Calculated properties

crystal, space group, functional, volume [Å³/atom], experiment
tetragonal lithium calcium germanate, I-42m, r²SCAN, 10.8, volume 10.89 Å³/atom (diffraction)
rhombohedral NiAl2SiO6, R3, r2SCAN+U, 8.6, -
monoclinic Li4MgGe2Se7, Cc, r2SCAN+rVV10, 23.8, -
cubic WFeGe, F-43m, r2SCAN+rVV10, 14.4, -